{"compound": "trigonal Ge2Au2Te5", "space_group": "P-3m1, no. 164", "method": "PBE", "remark": "doubtful", "density of states within about 0.2 eV of the Fermi level [states/eV per atom]": 0.437}
{"compound": "cubic MnPb", "space_group": "P213, no. 198", "method": "LDA", "density of states within about 0.2 eV of the Fermi level [states/eV per atom]": 0.943, "spin polarisation near the Fermi level [%]": -42.90, "largest spin moment on one atom [μB]": 3.701}
{"compound": "hexagonal W2CSi", "space_group": "P-6m2, no. 187", "method": "revPBE", "density of states within about 0.2 eV of the Fermi level [states/eV per atom]": 0.337, "mean Fermi velocity [10⁵ m/s]": 4.669}
{"compound": "AgInTe2", "space_group": "P4/mmm", "method": "PBE", "density of states within about 0.2 eV of the Fermi level [states/eV per atom]": 0.477, "mean Fermi velocity [10⁵ m/s]": 7.422, "energy relative to the R3m structure [meV/atom]": 87.84}
{"compound": "zinc-blende GaBi", "space_group": "F-43m", "system": "+1% uniaxial strain along [110]", "method": "rSCAN", "density of states within about 0.2 eV of the Fermi level [states/eV per atom]": 0.064}
{"compound": "hexagonal AlCu", "space_group": "P-6m2, no. 187", "method": "PBEsol", "density of states within about 0.2 eV of the Fermi level [states/eV per atom]": 0.245, "mean Fermi velocity [10⁵ m/s]": 8.220}
{"compound": "trigonal Cu2ZnSnO4", "space_group": "P-3m1, no. 164", "system": "ε_biax = +2.25% in the (0001) plane, all other strains zero", "method": "PBEsol", "remark": "doubtful", "density of states within about 0.2 eV of the Fermi level [states/eV per atom]": 0.474}
{"compound": "monoclinic Ta3NbC4", "space_group": "C2/m, no. 12", "system": "-0.8% uniaxial strain parallel to [010]", "method": "PBEsol", "density of states within about 0.2 eV of the Fermi level [states/eV per atom]": 0.334, "energy relative to the unstrained cell [meV/atom]": 1.250, "uniaxial stress, positive in tension [GPa]": -4.262}
{"compound": "tetragonal RuCu3", "space_group": "P4/mmm, no. 123", "system": "shear strain of +4.5% between the [110] and [001] directions", "method": "vdW-DF", "density of states within about 0.2 eV of the Fermi level [states/eV per atom]": 0.873, "mean Fermi velocity [10⁵ m/s]": 3.966, "energy relative to the unstrained cell [meV/atom]": 6.248, "shear stress [GPa]": 3.372}
{"compound": "monoclinic WNbMo2", "space_group": "P2/m, no. 10", "method": "PBE", "density of states within about 0.2 eV of the Fermi level [states/eV per atom]": 0.459, "mean Fermi velocity [10⁵ m/s]": 7.560}
{"compound": "trigonal CoIr2Si6", "space_group": "P-3m1, no. 164", "system": "at the lattice parameters of CoNi2Si6", "method": "PBEsol", "density of states within about 0.2 eV of the Fermi level [states/eV per atom]": 0.276}
{"compound": "Sc6MgCdC2", "space_group": "Fm-3m", "system": "-1.5% biaxial strain in the (001) plane", "method": "optB88-vdW", "density of states within about 0.2 eV of the Fermi level [states/eV per atom]": 1.282}
{"compound": "L10 iron platinum", "space_group": "P4/mmm, no. 123", "method": "AM05", "density of states within about 0.2 eV of the Fermi level [states/eV per atom]": 0.651, "mean Fermi velocity [10⁵ m/s]": 5.077, "spin polarisation near the Fermi level [%]": -37.54, "largest spin moment on one atom [μB]": 2.916, "measured": "ordered moment 2.8 μB (for Fe, by neutron diffraction, on a bulk sample)"}
{"compound": "Pt", "space_group": "Fm-3m", "method": "LDA", "density of states within about 0.2 eV of the Fermi level [states/eV per atom]": 1.734, "mean Fermi velocity [10⁵ m/s]": 4.427, "shear modulus (Hill average) [GPa]": 77.11, "Young's modulus (Hill average) [GPa]": 214.2, "elastic constant C11 [GPa]": 394.0, "elastic constant C12 [GPa]": 283.9, "measured": "shear modulus 60.9 GPa (fcc, 298 K, annealed), Young's modulus 168 GPa (isotropic), C11 346.7 GPa (single crystal, 300 K), C12 250.7 GPa (cubic, single crystal)"}
{"compound": "orthorhombic Nb2VSi6", "space_group": "C222, no. 21", "method": "PBE", "density of states within about 0.2 eV of the Fermi level [states/eV per atom]": 0.439}
{"compound": "tetragonal TaCrC2", "space_group": "P4/mmm, no. 123", "method": "r²SCAN", "density of states within about 0.2 eV of the Fermi level [states/eV per atom]": 0.212, "mean Fermi velocity [10⁵ m/s]": 5.996, "spin polarisation near the Fermi level [%]": 20.61, "shear modulus (Hill average) [GPa]": 204.0, "Young's modulus (Hill average) [GPa]": 495.0, "elastic constant C11 [GPa]": 573.6}
{"compound": "orthorhombic MnAs (manganese arsenide)", "space_group": "Pnma, no. 62", "method": "PBE", "density of states within about 0.2 eV of the Fermi level [states/eV per atom]": 0.548, "spin polarisation near the Fermi level [%]": -40.73, "largest spin moment on one atom [μB]": 1.696, "measured": "MnAs (NiAs type, P63/mmc): ordered moment 3.5 μB (powder, for Mn, 130 K, magnetic form factor extrapolated to zero scattering vector, neutron diffraction)"}
{"compound": "orthorhombic BaSi (barium monosilicide)", "space_group": "Cmcm, no. 63", "method": "PBEsol", "density of states within about 0.2 eV of the Fermi level [states/eV per atom]": 0.344}
{"compound": "rhombohedral ReCl6 (rhenium hexachloride)", "space_group": "R-3, no. 148", "method": "rev-vdW-DF2", "density of states within about 0.2 eV of the Fermi level [states/eV per atom]": 0.630, "spin polarisation near the Fermi level [%]": 69.69, "largest spin moment on one atom [μB]": 0.772}
{"compound": "orthorhombic Zr3MoN4", "space_group": "Cmmm, no. 65", "system": "+1.5% uniaxial strain parallel to [010]", "method": "PBEsol", "density of states within about 0.2 eV of the Fermi level [states/eV per atom]": 0.309, "energy relative to the unstrained cell [meV/atom]": 4.336, "uniaxial stress, positive in tension [GPa]": 8.132}
{"compound": "tetragonal TlInBi2", "space_group": "P4/mmm, no. 123", "method": "PBE+SOC", "density of states within about 0.2 eV of the Fermi level [states/eV per atom]": 0.532}
{"compound": "rhombohedral GaBSb2", "space_group": "R3m, no. 160", "method": "r2SCAN+D3(BJ)", "density of states within about 0.2 eV of the Fermi level [states/eV per atom]": 0.025}
{"compound": "orthorhombic WTiO4", "space_group": "Cmmm, no. 65", "system": "+2.4% uniaxial strain parallel to [010]", "method": "PBEsol", "density of states within about 0.2 eV of the Fermi level [states/eV per atom]": 0.583, "energy relative to the unstrained cell [meV/atom]": 7.625, "uniaxial stress, positive in tension [GPa]": 9.554}
{"compound": "trigonal SbAlAs2", "space_group": "P3m1, no. 156", "system": "at the lattice parameters of GaAlAs2", "method": "PBE", "density of states within about 0.2 eV of the Fermi level [states/eV per atom]": 0.332, "mean Fermi velocity [10⁵ m/s]": 7.053}